Formula, Symmetry, Case, lab value, Functional, Remark, Result
K1 O2 Sc1(11-20) slab, "R-3m, no. 166", 4.8 Å thick, -, DFT (PBEsol), -, E_surf 1.24 J m⁻²
rock-salt ZnO, -, "neutral Zn monovacancy (VZn), 32-atom simulation cell, Zn-rich chemical potentials", -, PET-OMat-S+D3(BJ) (machine-learned potential), -, formation energy E_f 3.73 eV
N8 Si5 Zr1, "I-4, no. 82", "Bi substitutional on Si (BiSi) (site 1 of 2), 1 in every 10 substituted", -, PET-OMat-S (machine-learned potential), -, substitution energy E_sub 5.29 eV
Au3 In1, "Pmmn, no. 59", -, "a = 4.746, b = 5.864, c = 5.168 Å (X-ray diffraction, on the paper's own axes)", DFT (PBEsol), -, lattice parameter a 4.707 Å; b-axis lattice constant 5.911 Å; unit-cell parameter c 5.144 Å
SnPtS4, C2/m, "sheet, 2 layers", -, DFT (PBE), -, theoretical smallest valence-to-conduction band gap at the same k-point 1.562 eV
Ge1 O4 Si1, "Pc, no. 7", -, -, DFT (PBE), -, lattice parameter a 5.102 Å; b-axis lattice constant 7.155 Å; unit-cell parameter c 5.212 Å; density ρ 2.875 g/cm^3; mean nearest-neighbour distance 1.674 Å; interaxial angle β in the conventional cell 90.71 deg
SrRuO3, Cmcm, "neutral O vacancy (5-fold site), 30-atom cell, from the pure elements", -, DFT (PBEsol), -, formation energy E_f 3.63 eV
Ge2 Si2 V1 W1, "P4/mmm, no. 123", -, -, DFT (PBEsol), -, B_0 189 GPa
Al1 As3 Ga1 In1, "Pmm2, no. 25", "neutral In monovacancy (VIn) (site 1 of 2), vs. pure elements, 24 atoms/cell", -, DFT (r2SCAN), doubtful: it includes the strain energy of another functional's geometry, formation energy E_f 3.61 eV
Al4 As5 Ga1, "Imm2, no. 44", -, -, DFT (PBE), -, E_form -0.46 eV atom⁻¹
Al2 Ru1(110) slab, "I4/mmm, no. 139", 8.9 Å thick, -, DFT (PBE), -, E_surf 1.73 J m⁻²
Nb1 O4 Ti1(010) slab, "Cmmm, no. 65", 6.8 Å thick, -, MACE-MPA-0 (machine-learned potential), -, E_surf 0.43 J m⁻²
BaSrCoNiO5, Pmmm, -, -, DFT (PBE), -, density ρ 5.969 g/cm^3; mean nearest-neighbour distance 2.064 Å; lattice parameter a 3.762 Å; b-axis lattice constant 5.583 Å; unit-cell parameter c 5.598 Å; average nearest-neighbor distance around Sr (CN = 10) 2.717 Å
Ge2 S2 Sc2 Se3, "P-3m1, no. 164", -, -, LDA (VWN), -, electron band mass 0.28 m₀
Nb1 Se4 Te4 W3, -, 2D slab, -, DFT (r2SCAN), -, E_form -0.41 eV atom⁻¹
D019 MoCo3, "P6_3/mmc, no. 194", "Ru substitutional on Co (RuCo), 1 in every 18 substituted", -, DFT (PBE), -, mean density of states in a window of roughly ±0.4 eV centred on E_F 0.931 states/eV per atom; spin polarization P close to the Fermi level -2.10 %; net spin magnetization integrated over the cell 5.707 Bohr magnetons; maximum atom-resolved spin moment 0.554 Bohr magnetons
InGaZnO4, R3m, "(11-20) surface, 8.4 Å film", -, MACE-MPA-0+D3(BJ) (machine-learned potential), -, E_surf 1.31 J m⁻²
GeSi7, R3, "P substituting for Si (site 1 of 3), under -1.5% of biaxial strain in the (0001) plane ({111} on the underlying cubic axes), 1 in 28", -, DFT (PBE), -, substitution energy E_sub -0.13 eV
C3 Hf1 Nb1 Ta1, "P3m1, no. 156", -, -, MACE-MPA-0 (machine-learned potential), -, E_form -0.77 eV atom⁻¹
Cd1 Hg1 Te3 Zn1(010) slab, "Cm, no. 8", 9.2 Å thick, -, DFT (PBE), -, mean nearest-neighbour distance 2.708 Å; vertical distance between the film's topmost and bottommost nuclei 7.426 Å; minimum distance between any two atoms 2.621 Å
Ga1 In2 N4 Y1(010) slab, "Cm, no. 8", 3.6 Å thick, -, r²SCAN+D3(BJ), -, valence band maximum below the vacuum level 4.29 eV
2H-CuInO2, "P6_3/mmc, no. 194", "neutral In interstitial (In_i), vs. pure elements, 32 atoms/cell", -, DFT (PBEsol), -, formation energy E_f 2.02 eV
Ge4 Se3 Te1, "Cmc2_1, no. 36", "2D slab, 1 monolayer", -, DFT-LDA, -, valence band maximum below the vacuum level 4.70 eV
Fe1 O12 Pb4 Ru1 Ta2, "I4/mmm, no. 139", -, -, AM05, doubtful: it includes the strain energy of another functional's geometry, alloy formation enthalpy from the P4/mmm parent compounds Pb2FeTaO6 and Pb2RuTaO6 -19.26 meV/atom
Mo1 N3 Nb2(100) slab, "Cmcm, no. 63", 8.8 Å thick, -, DFT-LDA, -, mean nearest-neighbour distance 2.099 Å; vertical distance between the film's topmost and bottommost nuclei 7.141 Å; minimum distance between any two atoms 2.029 Å
B1 MgO, -, "Bi substitutional on Mg (BiMg), doped with 6.25% bismuth", undoped MgO (Fm-3m): band gap = 7.8 eV (direct), DFT-LDA, -, theoretical widest DOS gap near the Fermi level E_F 3.475 eV; theoretical energy of the lowest unoccupied state relative to the highest occupied state 0.000 eV
K1 Li1 O6 Ta2, "C2, no. 5", "neutral Ta monovacancy (VTa) (site 1 of 2), calculated in a cell of 30 atoms", -, DFT (PBEsol), "doubtful: the moment doesn't fit the electron count, so bands are partly filled on this k-mesh", net spin magnetization integrated over the cell 3.426 Bohr magnetons; maximum atom-resolved spin moment 0.661 Bohr magnetons
In2Ga3As5, I-4m2, "(100) surface, 6.2 Å film", -, DFT (PBEsol), -, valence band maximum below the vacuum level 4.84 eV
Bi1 K1 O3(11-20) slab, "R-3c, no. 167", 6.0 Å thick, -, SCAN, -, electron affinity (EA) 5.63 eV
Ag3 In1(11-20) slab, "P-6m2, no. 187", 9.2 Å thick, -, revPBE, -, E_surf 0.54 J m⁻²
Bi3 Co1 Mn1 Sb1, "Pm, no. 6", -, -, SevenNet-l3i5 (machine-learned potential), doubtful: it relaxed to a cell whose proportions differ from the given one's by over 8%, E_form 0.07 eV atom⁻¹
Ga2AsSb, P3m1, "Te substituting for Sb, 1 in 9", -, optB86b-vdW, doubtful: it includes the strain energy of another functional's geometry, substitution energy E_sub -0.02 eV